Calculated properties

Q: What does PET-OMAD-S (machine-learned potential) give for delafossite CuInO2?
A: The Voigt–Reuss–Hill shear modulus is 32.90 GPa, the isotropic Young's modulus in the Voigt–Reuss–Hill (VRH) scheme is 91.13 GPa, the C11 is 176.2 GPa, the C12 is 80.10 GPa, the C13 is 101.5 GPa and the C33 is 332.4 GPa.

Q: What does PET-OMAD-S (machine-learned potential) give for B1 ZnO (at a pressure of 12 GPa)?
A: The Voigt–Reuss–Hill shear modulus is 84.82 GPa, the isotropic Young's modulus in the Voigt–Reuss–Hill (VRH) scheme is 227.6 GPa, the C11 is 347.1 GPa, the C12 is 185.8 GPa, the C44 is 87.71 GPa and the Poisson's ratio (Voigt–Reuss–Hill average) is 0.342.
In the lab, ZnO (P63mc) at ambient pressure shows a Poisson's ratio of 0.35. In the lab, ZnO (hexagonal, P63mc) at ambient pressure shows a shear modulus of 45 GPa (polycrystal, 293 K). In the lab, ZnO (wurtzite, P63mc) at ambient pressure shows a Young's modulus of 126 GPa (Voigt average from measured single-crystal stiffnesses).

Q: What does SevenNet-l3i5 (machine-learned potential) give for Ir3Sn2S2 (space group No. 166)?
A: The Voigt–Reuss–Hill shear modulus is 35.05 GPa, the isotropic Young's modulus in the Voigt–Reuss–Hill (VRH) scheme is 94.92 GPa, the C11 is 170.9 GPa, the C12 is 101.7 GPa, the C13 is 71.03 GPa and the C33 is 153.8 GPa.

Q: What does DFT (PBEsol) give for rock salt RbBr (at a pressure of 1.5 GPa)?
A: The Voigt–Reuss–Hill shear modulus is 7.91 GPa, the isotropic Young's modulus in the Voigt–Reuss–Hill (VRH) scheme is 21.12 GPa, the C11 is 52.53 GPa, the C12 is 5.72 GPa and the C44 is 3.02 GPa.
As measured, RbBr (Fm-3m) at ambient pressure has a shear modulus of 6.46 GPa, a C12 of 4.74 GPa (4.2 K) and a C44 of 4.085 GPa (4.2 K). As measured, RbBr (NaCl structure, Fm-3m) at ambient pressure has a Young's modulus of 16.71 GPa (polycrystal, 298 K, Voigt-Reuss-Hill average of single-crystal constants, from single-crystal elastic constants). As measured, RbBr (rock salt, Fm-3m) at ambient pressure has a C11 of 31.85 GPa (single crystal).

Task: estimate the DFT (PBEsol) result for Cd4SeS3 (space group Cm).
Answer: Voigt–Reuss–Hill shear modulus 16.43 GPa, isotropic Young's modulus in the Voigt–Reuss–Hill (VRH) scheme 45.10 GPa, Γ-point frequency of the computational cell's topmost phonon branch 288.4 cm-1, ΔE_mix vs. P63mc CdSe and P63mc CdS 5.143 meV/atom, Poisson's ratio (Voigt–Reuss–Hill average) 0.372 and longitudinal wave velocity of the polycrystalline aggregate 3.996 km s⁻¹

Task: estimate the PET-OMAD-S (machine-learned potential) result for TaNbMo2 (space group No. 123).
Answer: Voigt–Reuss–Hill shear modulus 54.88 GPa, isotropic Young's modulus in the Voigt–Reuss–Hill (VRH) scheme 151.4 GPa, C11 319.4 GPa, C12 152.5 GPa, C13 152.5 GPa and C33 321.0 GPa

Task: estimate the PET-OMAD-S (machine-learned potential) result for LiPdIn2 (space group No. 225).
Answer: Voigt–Reuss–Hill shear modulus 25.79 GPa, isotropic Young's modulus in the Voigt–Reuss–Hill (VRH) scheme 69.69 GPa, C11 88.80 GPa, C12 72.63 GPa, C44 53.14 GPa and Poisson's ratio (Voigt–Reuss–Hill average) 0.351

Q: What does PET-OMAD-S (machine-learned potential) give for delafossite CuGaO2 (space group No. 166) (at a pressure of 20 GPa)?
A: The Voigt–Reuss–Hill shear modulus is 46.45 GPa, the isotropic Young's modulus in the Voigt–Reuss–Hill (VRH) scheme is 131.2 GPa, the C11 is 330.4 GPa, the C12 is 158.2 GPa, the C13 is 178.0 GPa and the C33 is 680.8 GPa.

Task: estimate the DFT (PBE) result for cubic BaSnO3 (space group No. 221) (at a pressure of 10 GPa).
Answer: Voigt–Reuss–Hill shear modulus 106.4 GPa, isotropic Young's modulus in the Voigt–Reuss–Hill (VRH) scheme 268.0 GPa, C11 340.0 GPa, C12 108.1 GPa and C44 100.5 GPa
Measurements on BaSnO3 (Pm-3m) at ambient pressure find a shear modulus of 99.9 GPa (ceramic, 298 K, 95% dense). Measurements on BaSnO3 (cubic, Pm-3m) at ambient pressure find a Young's modulus of 244 GPa (ceramic).

Task: estimate the PET-OMAD-S (machine-learned potential) result for Be3ZnTe4 (space group P-43m).
Answer: Voigt–Reuss–Hill shear modulus 35.73 GPa, isotropic Young's modulus in the Voigt–Reuss–Hill (VRH) scheme 88.22 GPa, Γ-point frequency of the computational cell's topmost phonon branch 505.3 cm-1, ΔE_mix vs. F-43m ZnTe and F-43m BeTe 14.50 meV/atom, Poisson's ratio (Voigt–Reuss–Hill average) 0.235 and longitudinal wave velocity of the polycrystalline aggregate 4.404 km s⁻¹

Q: What does PET-OMAD-S (machine-learned potential) give for K4HCl3 (space group No. 221)?
A: The Voigt–Reuss–Hill shear modulus is 10.29 GPa, the isotropic Young's modulus in the Voigt–Reuss–Hill (VRH) scheme is 25.74 GPa, the Γ-point frequency of the computational cell's topmost phonon branch is 366.3 cm-1, the ΔE_mix vs. Fm-3m KCl and Fm-3m KH is 16.35 meV/atom, the Poisson's ratio (Voigt–Reuss–Hill average) is 0.250 and the longitudinal wave velocity of the polycrystalline aggregate is 4.063 km s⁻¹.

Task: estimate the PET-OMAD-S (machine-learned potential) result for L12 Ni3Sn (space group No. 221).
Answer: Voigt–Reuss–Hill shear modulus 83.64 GPa, isotropic Young's modulus in the Voigt–Reuss–Hill (VRH) scheme 216.2 GPa, C11 259.3 GPa, C12 131.1 GPa, C44 99.94 GPa and Poisson's ratio (Voigt–Reuss–Hill average) 0.293

Task: estimate the PET-OMAD-S (machine-learned potential) result for InAl2As3 (space group No. 156).
Answer: Voigt–Reuss–Hill shear modulus 30.58 GPa, isotropic Young's modulus in the Voigt–Reuss–Hill (VRH) scheme 78.79 GPa, C11 108.5 GPa, C12 41.94 GPa, C13 34.06 GPa and C33 121.4 GPa

Q: What does DFT (PBEsol) give for B1 BaTe?
A: The Voigt–Reuss–Hill shear modulus is 17.87 GPa, the isotropic Young's modulus in the Voigt–Reuss–Hill (VRH) scheme is 45.25 GPa, the C11 is 78.72 GPa, the C12 is 8.99 GPa and the C44 is 11.03 GPa.

Task: estimate the DFT (LDA) result for rock salt RbI.
Answer: Voigt–Reuss–Hill shear modulus 6.28 GPa, isotropic Young's modulus in the Voigt–Reuss–Hill (VRH) scheme 16.52 GPa, C11 38.00 GPa, C12 3.19 GPa and C44 2.65 GPa
When it is measured, the shear modulus is 5.02 GPa (rock salt, 300 K, Hill average of measured single-crystal constants, ultrasonic pulse), the Young's modulus is 13 GPa (polycrystal, 298 K), the C11 is 25.83 GPa (NaCl structure, single crystal, 298 K, adiabatic, ultrasonic), the C12 is 3.58 GPa (single crystal, 240 K) and the C44 is 2.78 GPa (cubic, single crystal, 300 K).

Q: What does DFT (PBEsol) give for BaCu2Se2 (space group No. 139)?
A: The Voigt–Reuss–Hill shear modulus is 24.74 GPa, the isotropic Young's modulus in the Voigt–Reuss–Hill (VRH) scheme is 65.93 GPa, the C11 is 121.7 GPa, the C12 is 26.54 GPa and the C13 is 47.31 GPa.

Q: What does DFT (PBEsol) give for rock salt KBr?
A: The Voigt–Reuss–Hill shear modulus is 8.16 GPa, the isotropic Young's modulus in the Voigt–Reuss–Hill (VRH) scheme is 20.82 GPa, the C11 is 36.98 GPa, the C12 is 4.81 GPa, the C44 is 4.98 GPa and the Γ-point frequency of the computational cell's topmost phonon branch is 122.8 cm-1.
In the lab, it shows a shear modulus of 7.2 GPa (rocksalt), a Young's modulus of 26.9 GPa (cubic, single crystal), a C11 of 34.5 GPa (NaCl type, single crystal, 298 K), a C12 of 5.7 GPa (295 K) and a C44 of 5.05 GPa (single crystal, 293 K, ultrasonic).

Q: What does PET-OMAD-S (machine-learned potential) give for ZnCd3Te4 (space group No. 215)?
A: The Voigt–Reuss–Hill shear modulus is 16.08 GPa, the isotropic Young's modulus in the Voigt–Reuss–Hill (VRH) scheme is 42.81 GPa, the Γ-point frequency of the computational cell's topmost phonon branch is 168.2 cm-1, the ΔE_mix vs. F-43m CdTe and F-43m ZnTe is 6.550 meV/atom, the Poisson's ratio (Voigt–Reuss–Hill average) is 0.331 and the longitudinal wave velocity of the polycrystalline aggregate is 3.309 km s⁻¹.

Q: What does PET-OMAD-S (machine-learned potential) give for AlB2-type NbB2 (space group No. 191)?
A: The Voigt–Reuss–Hill shear modulus is 184.2 GPa, the isotropic Young's modulus in the Voigt–Reuss–Hill (VRH) scheme is 444.5 GPa, the C11 is 523.3 GPa, the C12 is 99.28 GPa, the C13 is 175.4 GPa and the C33 is 344.7 GPa.
Measurements on it find a Young's modulus of 630 GPa.

Q: What does DFT (PBEsol) give for GaBAs2 (space group No. 115)?
A: The Voigt–Reuss–Hill shear modulus is 67.06 GPa, the isotropic Young's modulus in the Voigt–Reuss–Hill (VRH) scheme is 163.6 GPa, the C11 is 194.0 GPa, the C12 is 29.42 GPa and the C13 is 61.91 GPa.

Q: What does EAM (force field) give for 4H-Ag (space group P63/mmc)?
A: The Voigt–Reuss–Hill shear modulus is 29.77 GPa, the isotropic Young's modulus in the Voigt–Reuss–Hill (VRH) scheme is 81.54 GPa, the C11 is 150.6 GPa, the C12 is 92.61 GPa, the C13 is 70.55 GPa and the C33 is 168.3 GPa.
As measured, Ag (Fm-3m) has a shear modulus of 30 GPa (bulk) and a Young's modulus of 83 GPa (polycrystal, annealed, commercial purity).

Q: What does MACE-MPA-0 (machine-learned potential) give for TiRhAl2 (space group No. 123)?
A: The Voigt–Reuss–Hill shear modulus is 54.97 GPa, the isotropic Young's modulus in the Voigt–Reuss–Hill (VRH) scheme is 147.6 GPa, the C11 is 200.2 GPa, the C12 is 119.1 GPa, the C13 is 145.6 GPa and the C33 is 189.2 GPa.

Q: What does DFT (PBEsol) give for Pb2CdTe3 (space group No. 164)?
A: The Voigt–Reuss–Hill shear modulus is 19.39 GPa, the isotropic Young's modulus in the Voigt–Reuss–Hill (VRH) scheme is 51.33 GPa, the C11 is 73.02 GPa, the C12 is 33.88 GPa, the C13 is 38.98 GPa and the C33 is 65.87 GPa.

Q: What does PET-OMAD-S (machine-learned potential) give for CaScGeH (space group No. 187)?
A: The Voigt–Reuss–Hill shear modulus is 25.69 GPa, the isotropic Young's modulus in the Voigt–Reuss–Hill (VRH) scheme is 66.87 GPa, the Poisson's ratio (Voigt–Reuss–Hill average) is 0.301, the longitudinal wave velocity of the polycrystalline aggregate is 5.070 km s⁻¹, the speed of sound (shear waves, polycrystal) is 2.704 km s⁻¹ and the θD from elastic constants is 338.6 K.